Formula & Space group & Case & Functional & Result & measured \\
\hline
fcc La & - & - & CHGNet 0.3.0 (machine-learned potential) & volume 37.7 A^3/atom & volume 37.13 Å³/atom (diffraction) \\
Pt & No. 225 & at 2.5 GPa & DFT (PBEsol) & K$_{0}$ 303 GPa & Pt (Fm-3m) at ambient pressure: bulk modulus 282.7 GPa (298 K) \\
LiAg$_{3}$ intermetallic & No. 221 & - & DFT (PBE) & density of states within about 0.4 eV of the Fermi energy 0.325 states/eV per atom & - \\
rutile GeO$_{2}$ & - & - & DFT (PBE) & volume 9.7 A^3/atom & volume 9.22 Å³/atom (diffraction) \\
InAl3P4 & P-4m2 & - & DFT (PBEsol) & hole effective mass (harmonic mean over directions) 0.309 mₑ; G$_{VRH}$ 41.64 GPa; E$_{VRH}$ 106.8 GPa; elastic stiffness constant C$_{11}$ 146.5 GPa; elastic stiffness constant C$_{12}$ 36.77 GPa & - \\
PtCuAl3 & P3m1 & on the lattice of CoCuAl3 & DFT (PBEsol) & theoretical VBM–CBM gap 0.00 eV & - \\
In$_{2}$AlN$_{3}$ (indium aluminum nitride) & No. 119 & - & DFT (PBE) & CBM effective mass 0.07 mₑ & - \\
CaAl2C2 & P-3m1 & - & r2SCAN meta-GGA & theoretical direct band gap 2.212 eV & - \\
C15 LuRh2 & Fd-3m & - & DFT-LDA & theoretical VBM–CBM gap 0.00 eV & band gap 0 eV (Laves, a metal, no gap) \\
CaCd intermetallic & No. 166 & - & PET-OMAD-S (machine-learned potential) & ν (Hill average) 0.269; polycrystalline P-wave velocity 3.635 km s⁻¹; aggregate shear-wave velocity V$_{S}$ 2.045 km s⁻¹; elastic Debye temperature θ$_{D}$ 226.6 K & - \\
α-F$_{2}$HK & - & - & PET-MAD-S 1.6 (machine-learned potential) & volume 13.3 A^3/atom & volume 13.68 Å³/atom (diffraction) \\
fcc Ag & - & at 1.5 GPa & DFT (PBE) & volume 17.6 A^3/atom & Ag (Fm-3m) at ambient pressure: volume 16.87 Å³/atom (diffraction) \\